Calculations on Mg<sub>2</sub>GdNi<sub>9</sub> (space group R-3m, #166) with r2SCAN yield an electronic density of states near the Fermi level (within about 0.4 eV) of 0.879 states/eV per atom, a near-E<sub>F</sub> spin polarization of -38.55 % and a maximum local spin moment of 6.755 Bohr magnetons.
Calculations on HfGeTe(100) surface (space group P4/nmm, #129) (film 3.8 angstroms in thickness) with rev-vdW-DF2 (remark: doubtful) yield a WF of 4.45 eV.
With HISS, we obtain for a Mg-on-Cd substitution (Mg<sub>Cd</sub>) (site 5 of 5) in Cd<sub>5</sub>Zn<sub>2</sub>Se<sub>3</sub>Te<sub>4</sub> (space group P1, #1) (1-in-10 replacement) a calculated maximum bandgap in the neighbourhood of the Fermi energy of 1.924 eV and a calculated highest occupied to lowest unoccupied eigenvalue gap of 1.924 eV.
With PBEsol, we obtain for TaW<sub>3</sub> (space group Immm, #71) a volume of 16.1 Å^3/atom.
Calculations on Zr5Ag (space group P4/mmm) with MEAM (force field) (remark: without LO-TO splitting) yield an ω<sub>max</sub>(Γ) of 153 cm-1.
With MACE-MPA-0 (machine-learned potential), we obtain for SrCa<sub>3</sub>Ag<sub>3</sub>Pd (space group Pmm2, #25) an incompressibility of 33 GPa.
With PBEsol, we obtain for the (110) surface of Fe4Pt (space group I4/m) (13.8 Å film) a WF of 4.04 eV.
Calculations on neutral antisite Co on the Sc sublattice (Co<sub>Sc</sub>) in Sc<sub>2</sub>CoAl<sub>3</sub> (space group P6<sub>3</sub>/mmc, #194) (36-site supercell) with r2SCAN+rVV10 yield a near-E<sub>F</sub> spin polarization of -9.86 % and a maximum local spin moment of 1.819 Bohr magnetons.
Calculations on Y<sub>3</sub>CBi(100) surface (space group P4/mbm, #127) (film 10.3 angstroms in thickness) with v2-sregTM yield an electronic density of states near the Fermi level (within about 0.2 eV) of 0.831 states/eV per atom.
With rMS-RPBEl, we obtain for a neutral Fe-on-B antisite (site 1 of 3) in HfFeB4 (space group Cmmm) (24-atom cell, from the pure elements) (remark: doubtful: it includes the strain energy of another functional's geometry) an E<sub>form</sub> of 3.53 eV.
With r2SCAN-L, we obtain for a Mn-on-Mg substitution (Mn<sub>Mg</sub>) in layered hexagonal MgMoN<sub>2</sub> (25% Mn-doped) a total spin magnetic moment of the cell of 5 Bohr magnetons and a maximum local spin moment of 4.273 Bohr magnetons.
Calculations on a neutral vacancy (V<sub>I</sub>) (site 3 of 4) in iodine (I) (space group C2, #5) (24-site supercell) with r2SCAN yield a calculated maximum bandgap in the neighbourhood of the Fermi energy of 1.103 eV and a calculated highest occupied to lowest unoccupied eigenvalue gap of 0.000 eV. When undoped I (Cmce) is measured, the band gap is 1.3 eV.